* IrPrSi (P4/nmm): MS-B86bl (remark: 4f levels left out) computed E_gap 0.00 eV
* gamma-indium monoselenide, at p = 1.5 GPa: GW (G0W0 from PBEsol) computed E_gap 1.03 eV; vs expt.: InSe (rhombohedral, R3m) at ambient pressure: band gap 1.32 eV (indirect)
* Bi2Zn2Ba (Fmmm): HSEsol computed E_gap 0.00 eV
* PdRb2O2 (Cmc2_1): r²SCAN0 computed E_gap 4.18 eV
* ordered BeCd0.5Zn0.5TeSe (Pmm2): HISS computed E_gap 2.43 eV
* Al2GaN3 (Imm2), ε_biax = -1% in the (001) plane: DFT-HSE06 computed E_gap 4.47 eV; vs expt.: Al2GaN3 (alloy, P63mc): band gap 4.87 eV (film, optical transmittance and reflectance)
* CaGe4O9 (C2): DFT-PBEsol computed E_gap 3.19 eV
* Rb2KTlI4 (P2/m), -2.4% uniaxial strain along [100]: DFT-HSE06 computed E_gap 4.26 eV
* ordered Sr0.5Ca0.5O (R-3m), ε_biax = -3% in the (11-20) plane: LAK computed E_gap 3.88 eV
* Re2WS2Se4 (Cm): r²SCAN+D3(BJ) computed E_gap 0.21 eV
* Al4CS2O2 (Cmc2_1): DFT-HSE06 computed E_gap 2.65 eV
* Mg2GaBiO6 (R3), -4.5% biaxial strain in the (10-10) plane: DFT-r2SCAN computed E_gap 1.98 eV
* paraelectric barium aluminate, -1.5% uniaxial deformation along [0001]: B1WC computed E_gap 5.38 eV; vs expt.: unstrained BaAl2O4 (P63): band gap 5.8 eV (approximate)
* NiZrGe half-Heusler, ε_biax = +3% in the (001) plane, all other strains zero: evGW0@r²SCAN computed E_gap 1.21 eV
* ruthenium diboride (RuB2) (Pmmn), +2.25% [001]/[100] shear strain: HISS computed E_gap 0.00 eV; vs expt.: unstrained RuB2 (orthorhombic layered, puckered boron honeycomb, Pmmn): band gap 0 eV (metallic, no gap)
* AlTiSc2O (P4/mmm): DFT-HSE06 computed E_gap 0.00 eV
* CdPb5S6 (P-3m1): DFT-HSE06 computed E_gap 0.98 eV
* MnSrCs2I5Br (I4mm): HSEsol computed E_gap 3.88 eV
* Hf2KN3 (P-3m1): DFT-PBEsol computed E_gap 1.75 eV
* PbGaIO6 (P312), ε_biax = +1% in the (0001) plane: DD-r²SCANH computed E_gap 3.90 eV
* Pt10WMn (C2/m): HSEsol (remark: not the ground state) computed E_gap 0.00 eV
* GaAl3N4 (C2/m): DFT-HSE06 computed E_gap 4.62 eV; vs expt.: GaAl3N4 (alloy, P63mc): band gap 5.2 eV (film, doped, 295 K, photoluminescence)
* In2RuLi (Fm-3m): PBEsol+DMFT computed E_gap 0.00 eV
* TiZrHfBa3O9 (P3m1), ε_biax = -1% in the (0001) plane: optB88-vdW computed E_gap 2.49 eV
* rock-salt gallium telluride, -1% uniaxial deformation along [111]: HISS+SOC computed E_gap 0.00 eV; vs expt.: unstrained GaTe (C2/m): band gap 1.65 eV (micro-photoluminescence)
* HfSeH2 (R3m), ε_biax = -2.25% in the (0001) plane: GW (G0W0 from HSE06) computed E_gap 1.32 eV
* Mo2CP (P6_3/mmc): DFT-HSE06 computed E_gap 0.00 eV
* B7NAs6 (I-4m2): evGW@r²SCAN computed E_gap 1.08 eV
* fluorite ceria, under uniaxial strain of +2.4% in the [110] direction, other dimensions fixed: DFT-PBEsol computed E_gap 1.87 eV; vs expt.: unstrained CeO2 (fluorite, Fm-3m): band gap 3.2 eV (single crystal, UV-visible absorption)
* Ti2Hf2CN3 (P-3m1): HSE03 computed E_gap 0.00 eV
* Hf3ZrRh2 (P4mm): DFT-HSE06 computed E_gap 0.00 eV
* TiMgN2 (Pmmn): DFT-HSE06 computed E_gap 1.81 eV